Calculated properties

When the (010) face of monoclinic niobium titanium carbide (Nb5TiC6) (space group C2/m, no. 12) (9.4 Å thin film) is calculated with BEEF-vdW (remark: doubtful: it includes the strain energy of another functional's geometry), the surface energy γ is 3.20 J/m2.
When the (100) face of orthorhombic intermetallic SrZnGa2Sn (space group Imm2, no. 44) (4.5 Å thin film) is calculated with r2SCAN+SOC, the surface energy γ is 0.66 J/m2.
When a Fe atom occupying a Ni lattice site (site 1 of 3) in rhombohedral intermetallic Mg2CeNi9 (space group R-3m, no. 166) (1 out of 36) is calculated with PBEsol (remark: doubtful), the total spin magnetic moment of the cell is 7.693 Bohr magnetons.
We ran r2SCAN on the (100) surface of Ti2RuSi2 (space group P4/mbm) (12.3 Å film) and found that its mean distance to the closest neighbouring atom is 2.464 angstrom, its distance between the top and bottom atomic planes of the slab is 11.22 angstrom and its shortest interatomic distance is 2.380 angstrom.
We ran PBEsol on tetragonal Sc4CNO2 (space group I4/mmm, no. 139) and found that its near-Fermi-level density of states (DOS, window half-width ≈ 0.4 eV) is 0.194 states/eV per atom.
When a neutral Ir vacancy (6-fold site) in Y3Ir7B2 (space group C2/m) (36-atom cell) is calculated with PBEsol, the near-Fermi-level density of states (DOS, window half-width ≈ 0.4 eV) is 0.711 states/eV per atom.
When the (10-10) face of trigonal intermetallic AuAg (space group P-3m1, no. 164) (9.9 Å thin film) is calculated with PBEsol, the near-Fermi-level density of states (DOS, window half-width ≈ 0.2 eV) is 0.287 states/eV per atom.
When the (010) face of monoclinic intermetallic La2PdZn (space group P21/m, no. 11) (9.2 Å thin film) is calculated with r2SCAN, the WF is 3.04 eV.
We ran HSE06 on a neutral H interstitial defect in trigonal Hf3PdNiAuAl3 (space group P3, no. 143) (27-site supercell, all Δμ = 0 relative to the elemental phases) (remark: doubtful: it includes the strain energy of another functional's geometry) and found that its formation energy is 0.07 eV.
When tetragonal Cs2HfBrCl4I (space group I4mm, no. 107) is calculated with PBEsol, the elastic tensor component C33 is 14.47 GPa, the elastic tensor component C44 is 7.07 GPa, the Γ-point frequency of the computational cell's topmost phonon branch is 306.9 cm^-1, the formation energy referenced to the I4mm phases of Cs2HfBr5I and Cs2HfCl5I is -0.368 meV per atom, the Poisson's ratio νH in the Hill approximation is 0.262 and the longitudinal sound velocity vl (polycrystalline) is 2.082 km/s.
We ran HSE06 on the (11-20) surface of TaW2MoN4 (space group P-6m2) (7.1 Å film) (remark: doubtful: it includes the strain energy of another functional's geometry) and found that its surface energy γ is 2.80 J/m2.
We ran HSE06 on a neutral Al vacancy in cubic sodium thallium aluminum fluoride (NaTl2AlF6) (space group Fm-3m, no. 225) (supercell of 40 atoms) and found that its calculated largest gap near EF is 2.127 eV, its calculated energy gap between occupied and unoccupied states is 1.567 eV and its total spin magnetic moment of the cell is 1 Bohr magnetons.
We ran HSE06 on a Re atom occupying a Mo lattice site in monoclinic calcium molybdenum oxide (space group C2/c, no. 15) (1 out of 4) and found that its substitutional energy is 2.33 eV.
We ran r2SCAN+rVV10 on monoclinic tantalum chromium selenide (Ta2CrSe6) (space group C2/m, no. 12) and found that its near-Fermi-level density of states (DOS, window half-width ≈ 0.2 eV) is 0.289 states/eV per atom, its spin polarization P close to the Fermi level is -43.89 % and its maximum local spin moment is 2.934 Bohr magnetons.
When a neutral Ag interstitial in RbAgI2 (space group I-4m2) (36-atom cell) is calculated with r2SCAN, the maximum host-atom displacement Δr_max is 0.302 angstrom.
We ran r2SCAN on monoclinic Ga3Al3P4As2 (space group Pm, no. 6) and found that its lattice parameter a is 6.779 angstrom, its b-axis lattice constant is 3.915 angstrom and its cell length c is 9.578 angstrom.
We ran r2SCAN on a Zr atom occupying a Co lattice site in inverse Heusler Fe2CoGe (1 out of 8) (remark: doubtful) and found that its total spin magnetic moment of the cell is 46.74 Bohr magnetons.
When Pb substituting for Al in CuHg2AlSe4 (space group I-4) (1 in 4) is calculated with HSE06, the calculated largest gap near EF is 0.287 eV and the calculated energy gap between occupied and unoccupied states is 0.000 eV.
We ran r2SCAN on monoclinic zirconium titanium telluride (ZrTiTe3) (space group P21/m, no. 11) and found that its near-Fermi-level density of states (DOS, window half-width ≈ 0.4 eV) is 0.634 states/eV per atom.
When the (10-10) face of trigonal Y3Sb2Te (space group P-3m1, no. 164) (11.2 Å thin film) is calculated with r2SCAN+D3(BJ)-ATM, the WF is 3.88 eV.
We ran PBEsol on the (001) surface of CaGeO3 perovskite (space group Pnma) (10.5 Å film) and found that its valence band maximum below the vacuum level is 6.16 eV.
We ran PBEsol on a neutral In vacancy (site 3 of 6) in monoclinic In6AlAs2Sb5 (space group Cm, no. 8) (42-site supercell, all Δμ = 0 relative to the elemental phases) and found that its formation energy is 1.93 eV.
We ran r2SCAN on Mo2CoB2 (space group Immm) and found that its near-Fermi-level density of states (DOS, window half-width ≈ 0.2 eV) is 0.519 states/eV per atom.
When orthorhombic BaSr3Mg2S4Br4 (space group Amm2, no. 38) is calculated with HSE06, the calculated E_gap is 3.52 eV.
When the (010) face of monoclinic strontium scandium oxide (Sr2Sc2O5) (space group C2/m, no. 12) (6.2 Å thin film) is calculated with HSE06, the calculated minimum direct band gap is 3.955 eV.
When the (11-20) surface of Ti2InN (space group P63/mmc) (4.6 Å film) is calculated with PBEsol, the calculated E_gap is 0.00 eV. In experiments on bulk Ti2InN (Cr2AlC type, P63/mmc), the band gap is 0 eV (a metal, no gap).
When a neutral Sc vacancy (next to 5 Ga and 2 Ge) in Sc4Ga3Ge (space group Pmm2) (32-atom cell, from the pure elements) is calculated with r2SCAN+rVV10, the formation energy is 3.21 eV.
We ran HISS on the (001) face of monoclinic yttrium bismuth oxide (YBiO4) (space group P2/c, no. 13) (10.9 Å thin film) and found that its electron affinity (EA) is 5.82 eV.
We ran vdW-DF2 on α-trizinc divanadate and found that its calculated largest gap near EF is 2.719 eV and its calculated energy gap between occupied and unoccupied states is 2.719 eV. As measured, it has a band gap of 2.96 eV (powder, UV-vis absorption edge with integrating sphere).
We ran HSE06 on Cs2Li3I5 (space group C2/m) and found that its calculated largest gap near EF is 4.855 eV and its calculated energy gap between occupied and unoccupied states is 4.855 eV.
When monoclinic ZrSi2C3 (space group Cm, no. 8) is calculated with r2SCAN, the GH is 71.84 GPa, the isotropic Young's modulus in the Voigt–Reuss–Hill (VRH) scheme is 191.3 GPa, the Poisson's ratio νH in the Hill approximation is 0.331, the longitudinal sound velocity vl (polycrystalline) is 8.248 km/s, the isotropic aggregate VS is 4.144 km/s and the ΘD (elastic) is 602.1 K.
When the (010) face of monoclinic cesium tin zinc telluride (Cs2SnZn2Te4) (space group C2/m, no. 12) (9.0 Å thin film) is calculated with HSE06, the mean distance to the closest neighbouring atom is 2.898 angstrom, the distance between the top and bottom atomic planes of the slab is 7.270 angstrom and the shortest interatomic distance is 2.507 angstrom.